Calculated properties

crystal; symmetry; system; method; result; lab value
delafossite CuAlO2; R-3m; at 4 GPa; GGA-PBEsol; "cell length a 2.824 Å; c lattice constant 16.87 Å; mass density 5.238 g/cc; nearest-neighbor distance averaged over all atoms 1.858 Å; shortest Cu nearest-neighbour distance 1.846 Å; distance from copper to the furthest atom in its first coordination sphere 1.846 Å"; "CuAlO2 (CsCl2I type, R-3m) at ambient pressure: a = 2.87, c = 16.98 Å; CuAlO2 (rhombohedral, R-3m) at ambient pressure: density 5.104 g/cm³ (X-ray)"
IrCu; P-6m2, hexagonal; -; PET-OMat-S (machine-learned potential); lowest ω_opt(Γ) (< 0 if imaginary) 95.05 cm⁻¹; -
rock-salt BaS; Fm-3m, cubic; biaxially strained by -1.6% in the (110) plane; CHGNet 0.3.0 (machine-learned potential); "strain energy 2.787 meV per atom; half-trace of the in-plane stress tensor (compression negative) -0.862 GPa"; -
wurtzite CdTe; -; at 4.5 GPa; LDA; volume 30.1 Å3/atom; CdTe (F-43m) at ambient pressure: volume 34.01 Å³/atom (diffraction)
BaPd; Cmcm, orthorhombic; -; vdW-DF2; formation energy per atom -0.91 eV/atom; -
Ti2AlN MAX phase; -; at 15 GPa; GGA-PBEsol; room-temperature resistivity 13.9 μΩ-cm; Ti2AlN (211 MAX phase, P63/mmc) at ambient pressure: resistivity 34.3 μΩ cm (300 K, sample b, residual resistivity ratio 2.8)
TiTaSi2; P4/mmm; on the lattice of TiTaAl2; GGA-PBE; density of states N(E) averaged over approximately EF ± 0.2 eV 0.651 states/eV per atom; -
hcp Cd; P63/mmc, hexagonal; -; r²SCAN; "mean Fermi speed 13.88 10⁵ m/s; orientationally averaged unscreened plasma frequency 7.833 eV; in-plane Drude plasma frequency 7.577 eV; free-carrier plasma energy in the c direction 8.321 eV; orientation-averaged ρλ product 12.81 10⁻¹⁶ Ω m²; ρλ perpendicular to the c-axis 13.23 10⁻¹⁶ Ω m²"; -
MoSi2-type Ti2Pd; I4/mmm, tetragonal; -; r²SCAN; "ρλ perpendicular to the c-axis 10.25 10⁻¹⁶ Ω m²; ρλ along the c-axis 14.41 10⁻¹⁶ Ω m²"; -
WC-type TaN; -; -; LDA; density of states N(E) averaged over approximately EF ± 0.2 eV 0.038 states/eV per atom; -
rock-salt PbTe; Fm-3m; -; TASK; calculated minimum direct band gap 1.575 eV; smallest direct gap 0.32 eV (rocksalt, 300 K, direct)
ordered Zn0.5Cd0.5Te; P-4m2, tetragonal; -; GGA-PBEsol; "Hill-averaged shear modulus GH 18.04 GPa; VRH-averaged elastic modulus E 47.89 GPa; maximum zone-centre phonon frequency ω_max of the modelled cell 174.4 cm⁻¹; mixing energy relative to CdTe and ZnTe in the F-43m structure 10.81 meV per atom; Poisson's ratio νH in the Hill approximation 0.327; speed of sound (longitudinal, polycrystalline) 3.483 km/s"; -